We ran HSE06@PBE on a neutral C vacancy (next to 2 Ge and 1 Sn) in a sheet of SnGeC2 (32-atom cell) and found that its CBM depth below vacuum is 3.7 eV.
We ran PET-OMAD-S (machine-learned potential) on AlB2-type B₂Sc (space group No. 191) and found that its atomic volume is 10 Å³/atom. Experiment gives it a volume of 10.08 Å³/atom (diffraction).